compound & space group & system & method & remark & result & lab value \\
\hline
Sc5P4Se & I4/m & - & r2SCAN meta-GGA & - & elastic shear modulus 71 GPa; E 173 GPa & - \\
2H-WSe$_2$ & P6$_3$/mmc & - & optB88-vdW & - & average volume per atom 21.2 Å³/atom & volume = 20.26 Å³/atom (diffraction) \\
AuIn15Se16S8 & Cm & - & r²SCAN+rVV10 & - & net magnetization 0.05 μ_B/atom & - \\
Ti$_6$VGa$_5$ & P2/m & - & r2SCAN meta-GGA & - & density 6.08 g/cm^3; energy relative to competing phases 48 meV/atom; atomization energy per atom 4.37 eV atom⁻¹; electronic density of states at the Fermi level N(E$_F$) 0.52 per eV per atom & - \\
HgCdSeS & R3m & (10$\bar{1}$4) surface plane & r²SCAN+rVV10 & - & surface energy γ 0.45 J m⁻² & - \\
HfRh$_3$B & Pm$\bar{3}$m & - & r2SCAN meta-GGA & - & density 12.03 g/cm^3; energy relative to competing phases 43 meV/atom; atomization energy per atom 6.59 eV atom⁻¹; electronic density of states at the Fermi level N(E$_F$) 0.02 per eV per atom & - \\
pyrochlore Lu$_2$Sn$_2$O$_7$ & - & - & HSE06 hybrid DFT & - & formation energy -2.61 eV atom⁻¹ & - \\
YSc$_7$Al$_{24}$N$_{32}$ & Cmm2 & - & r²SCANh & - & formation energy -1.56 eV atom⁻¹ & - \\
Ba2MnTiO6 & R-3m & (01-12) surface, on: cation & r²SCAN+U & - & adsorption energy E$_{ads}$ of NH$_3$ on a surface metal or metalloid cation -1.06 eV & - \\
K4(CO3)2·3H2O & C2/c & (001) surface & r2SCAN meta-GGA & perhaps lowered by a distortion & surface energy γ 0.36 J m⁻² & - \\
K4SnCl6 & R-3c & - & a search for hops corrected in HSE06 (with a learned potential, which alone relaxed some or all structures) & - & HSE06 migration energy for vacancy-mediated Cl diffusion along the most favorable pathway 0.128 eV & - \\
NaSnSbTe$_3$ & P3m1 & - & the study of doping limits (r²SCAN+rVV10, against HSE06's band edges) & - & n-type doping limit below the conduction band minimum 0.53 eV; E$_F$ − E$_V$ at the p-type doping limit 0.07 eV & - \\
ordered Ga$_{0.75}$Al$_{0.25}$P & P$\bar{4}$3m & (100) surface plane & the study of adsorption in HSE06+D4 (starting from r²SCAN's structures) & - & HSE06-D4 adsorption energy of CO -0.27 eV & - \\
Sc$_2$PTe & R$\bar{3}$m & - & r²SCAN+rVV10 & - & average volume per atom 21.7 Å³/atom & - \\
orthorhombic perovskite LaGaO$_3$ & - & - & HSE06 hybrid DFT & - & calculated electronic band gap 5.51 eV & band gap = 4.4 eV \\
CaW$_{31}$ & Fm$\bar{3}$m & spin-restricted & r2SCAN meta-GGA & - & density 18.54 g/cm^3; atomization energy per atom 7.67 eV atom⁻¹; electronic density of states at the Fermi level N(E$_F$) 0.434 per eV per atom & - \\
Al$_4$SiC$_4$ & Pnma & - & HSE06 hybrid DFT & - & calculated minimum vertical gap between the valence and conduction bands 2.06 eV & Al4SiC4 (hexagonal wurtzite-type Al4SiC4, P63mc): smallest direct gap = 3.2 eV (phase modulated spectroscopic ellipsometry) \\
RaMn2P2 & I4/mmm & interstitial H & r2SCAN meta-GGA & may include the filling of a band & interstitial hydrogen binding energy -0.99 eV & - \\
Pd4Pt4Bi & I4/mmm & - & r2SCAN meta-GGA & - & average volume per atom 16.0 Å³/atom & - \\
CaNi$_2$Si$_2$ & I4/mmm & - & r2SCAN meta-GGA & - & net magnetization 0.00 μ_B/atom & - \\
Ca$_3$Al$_2$O$_6$ & R$\bar{3}$m & - & HSE06 hybrid DFT & - & calculated minimum vertical gap between the valence and conduction bands 4.78 eV & - \\
maslovite (BiPtTe) & - & - & HSE06 with spin-orbit coupling & - & E$_g$(HSE06) − E$_g$(HSE06+SOC) 0.00 eV & - \\
Ag3PTe4 & Pmn21 & - & r²SCANh & - & calculated minimum vertical gap between the valence and conduction bands 0.72 eV; density 5.91 g/cm^3; energy relative to competing phases 44 meV/atom & - \\
Gd$_7$ScMo$_{12}$O$_{48}$ & Cm & - & r2SCAN meta-GGA & - & density 4.39 g/cm^3; energy relative to competing phases 18 meV/atom; atomization energy per atom 6.15 eV atom⁻¹ & - \\